First-principles data

With DFT-PBEsol, we obtain for O3SiZn ilmenite (+1% (10-10) biaxial strain) a volume of 9 A^3/atom. Measurements on unstrained O3SiZn (C2/c) find a volume of 11.05 Å³/atom (diffraction). With DFT-HSE06, we obtain for orthorhombic cesium palladium oxide (Cs2PdO2) [Immm, orthorhombic] a calculated lowest direct bandgap of 2.643 eV. Calculations on rhombohedral AsB3N2 [R32, rhombohedral] with HISS yield a calculated lowest direct bandgap of 2.910 eV. With DFT-r2SCAN, we obtain for triclinic copper aluminum sulfide (CuAlS2) [P1, triclinic] a crystallographic density D_x of 3.491 g/cm^3, an avg. NN distance r_NN of 2.235 Å, a cell parameter a of 6.453 Å, a unit cell dimension b of 6.479 Å and a lattice parameter c of 7.468 Å. Experimentally, CuAlS2 (chalcopyrite, I-42d) has a density of 3.47 g/cm³.